Calculated properties

When C<sub>2</sub>MoN<sub>2</sub>Zr<sub>3</sub> (P-6m2) is calculated with PBEsol, the density of states within about 0.2 eV of the Fermi level is 0.241 states/eV per atom, the shear modulus (Hill average) is 150.6 GPa, the Young's modulus (Hill average) is 382.8 GPa, the elastic constant C11 is 500.1 GPa, the elastic constant C12 is 162.6 GPa and the elastic constant C13 is 158.9 GPa.
When PtRhW (P4/nmm) is calculated with PET-OMat-S (machine-learned potential), the elastic constant C44 is 93.09 GPa, the Poisson's ratio (Hill average) is 0.322, the longitudinal speed of sound in a polycrystal is 4.636 km/s, the transverse speed of sound in a polycrystal is 2.375 km/s and the elastic Debye temperature is 319.2 K.
When AsB<sub>3</sub>P<sub>4</sub>Sb<sub>2</sub> (R3m) (at the lattice parameters of Al<sub>2</sub>B<sub>3</sub>P<sub>4</sub>As) is calculated with HSE06, the density of states within about 0.2 eV of the Fermi level is 0.172 states/eV per atom.
When Au<sub>4</sub>InPd<sub>7</sub> (P-43m) is calculated with PBEsol, the energy of formation is 0.26 eV/atom.
When MgVGe (P4/nmm) (at 4 GPa) is calculated with r2SCAN, the volume is 16.0 Å³/atom.
We ran r2SCAN on AgCu2Sn2 (P-6m2) and found that its energy of formation is 0.28 eV/atom.
We ran BEEF-vdW on Gd<sub>2</sub>La<sub>2</sub>N<sub>3</sub>O (Pm) and found that its volume is 16.9 Å³/atom.
When BaZnOS (P63mc) is calculated with r2SCAN, the volume is 21.5 Å³/atom. Measurements on BaZnOS (Cmcm) find a volume of 19.47 Å³/atom (240 K, diffraction).